Computed values

Calculations on Ta2Si (I4/mcm) (+1.2% uniaxial strain along [100]) with HSE06 yield a cell volume per atom of 16.1 Å³ per atom. Calculations on YSc3In2N6 (P3m1) (+4.5% biaxial strain in the (10-10) plane) with PBEsol yield an E_strain of 55.71 meV per atom and a mean in-plane normal stress in the tension-positive convention of 14.92 GPa. With PET-OMAD-S (machine-learned potential), we obtain for BeAg2I3Br (Cm) a S-wave velocity of the polycrystalline material of 1.052 km/s and a Debye temperature from elastic constants of 110.4 K. Calculations on InSbS4 (P2/m) (-1.5% uniaxial strain along [010], other dimensions held) with HSE06+D3 yield a calculated minimum direct band gap of 1.634 eV, an E_strain of 2.226 meV per atom and an applied uniaxial stress (σ > 0 for tension) of -1.981 GPa. Calculations on RePt5 (Cmmm) with HSE06 yield an electronic DOS in a window of about ±0.2 eV centered on the Fermi energy of 0.777 states/eV per atom. With TM, we obtain for B1 PbS (+1.5% [110] uniaxial strain) a calculated E_gap of 0.28 eV. When unstrained PbS (Fm-3m) is measured, the band gap is 0.41 eV (direct). With HISS, we obtain for SrZnSO5 (C2/c) a min. optical phonon freq. at Γ (imag. as negative) of -234.0 cm⁻¹. Calculations on Rh2Al2Sn (P-3m1) (keeping the Rh2In2Sn lattice) with PBEsol (remark: without LO-TO splitting) yield a top zone-centre optical mode of 233 cm⁻¹. Calculations on MgSeO4 (I-4) (-1.5% biaxial strain in the (001) plane) with r2SCAN (remark: without LO-TO splitting) yield a top zone-centre optical mode of 914 cm⁻¹. With PBEsol, we obtain for LaZrPd2Sb2 (P-3m1) a cell volume per atom of 21.8 Å³ per atom. Calculations on Sc4CuRu3 (Im-3m) with PBEsol yield an electronic DOS in a window of about ±0.4 eV centered on the Fermi energy of 0.584 states/eV per atom, an isotropic shear modulus μ (Hill approximation) of 59.43 GPa, a Hill Young's modulus E_H of 156.6 GPa, a highest Γ-point phonon frequency of the simulation cell of 271.5 cm⁻¹, an energy relative to the composition-weighted average of ScRu and ScCu in their Pm-3m forms of -50.68 meV per atom and a Hill-averaged Poisson ratio of 0.317. With HSE06, we obtain for AlSe (Pnnm) (remark: doubtful: it includes the strain energy of another functional's geometry) a formation enthalpy of -0.78 eV atom⁻¹. With LDA, we obtain for Bi2Te2Se (Immm) a formation enthalpy of -0.13 eV atom⁻¹. Experimentally, Bi2Te2Se (R-3m) has a formation enthalpy of -102 kJ/mol (at 298 K, by electromotive force measurements). With HSE06, we obtain for SrAu2GaSn (Imm2) (remark: without LO-TO splitting) a top zone-centre optical mode of 208 cm⁻¹. Calculations on BeCd3Te2Se2 (Cmm2) with BEEF-vdW (remark: doubtful) yield a harmonic mean of the directional hole effective masses of 0.646 m0. Calculations on NbIrIn (P-62m) with PET-OMat-S (machine-learned potential) yield a bulk modulus B_0 of 181 GPa. Calculations on Fe6SbSi (P4/mmm) with PET-OMat-S (machine-learned potential) yield a formation enthalpy of -0.09 eV atom⁻¹. Calculations on La2OTe2 (Ibam) with r2SCAN (remark: doubtful) yield a static relative permittivity of 22.3. With r2SCAN-L, we obtain for ScAl5N6 (P31m) (remark: doubtful) a harmonic mean of the directional hole effective masses of 1.280 m0. With LDA, we obtain for YNaSSe (Cmmm) a cell volume per atom of 22.5 Å³ per atom. With TASK, we obtain for Al2BAs3 (I-4m2) (P = 2 GPa) a calculated minimum direct band gap of 1.551 eV. With r2SCAN, we obtain for In2Ga4As3Sb3 (P3m1) a formation enthalpy of -0.31 eV atom⁻¹. Calculations on HgZn3S2Se2 (Amm2) with evGW0@PBEsol yield a calculated minimum direct band gap of 1.436 eV. With r2SCAN, we obtain for NbIrPb (F-43m) a min. optical phonon freq. at Γ (imag. as negative) of 156.8 cm⁻¹. Calculations on W2IrRu (P4/mmm) with PET-OMAD-S (machine-learned potential) yield an isotropic shear modulus μ (Hill approximation) of 144.1 GPa, a Hill Young's modulus E_H of 376.2 GPa, an elastic stiffness coefficient c11 of 591.3 GPa, an elastic stiffness coefficient c12 of 124.6 GPa, an elastic stiffness coefficient c13 of 246.7 GPa and an elastic stiffness coefficient c33 of 488.2 GPa. With MACE-MPA-0 (machine-learned potential), we obtain for ScGe2SbSeS4 (Cm) a cell volume per atom of 24.4 Å³ per atom. Calculations on HgZn5S4Te2 (R3) (under +3% shear between [11-20] and [0001]) with HSE06 yield a mean distance to the closest neighbouring atom of 2.415 Å, a shortest Zn–neighbor distance in the first coordination shell of 2.327 Å and a maximum distance from Zn to its first-shell neighbors of 2.666 Å. With DD-r2SCANH, we obtain for LaSi2NbO8 (I-4m2) (keeping the YSi2NbO8 lattice) a calculated E_gap of 4.62 eV. Calculations on Al3P2As (Imm2) (under biaxial strain of +0.8% in the (001) plane) with PBEsol yield a cell volume per atom of 21.5 Å³ per atom. Calculations on ScInAuAl (Pmmm) with HSE06 (remark: without LO-TO splitting) yield a top zone-centre optical mode of 283 cm⁻¹. Calculations on Cu2GeSe3 (P31m) with PBEsol yield an electronic DOS in a window of about ±0.4 eV centered on the Fermi energy of 0.459 states/eV per atom and a relative total energy (Imm2 phase taken as zero) of 69.63 meV per atom. With GFN1-xTB (tight binding), we obtain for Si2Ge3C (Imm2) an electronic DOS in a window of about ±0.4 eV centered on the Fermi energy of 0.070 states/eV per atom, an isotropic shear modulus μ (Hill approximation) of 43.04 GPa, a Hill Young's modulus E_H of 111.4 GPa, a highest Γ-point phonon frequency of the simulation cell of 497.6 cm⁻¹, an energy relative to the composition-weighted average of Si5C and Ge5C in their Imm2 forms of 148.3 meV per atom and a Hill-averaged Poisson ratio of 0.294.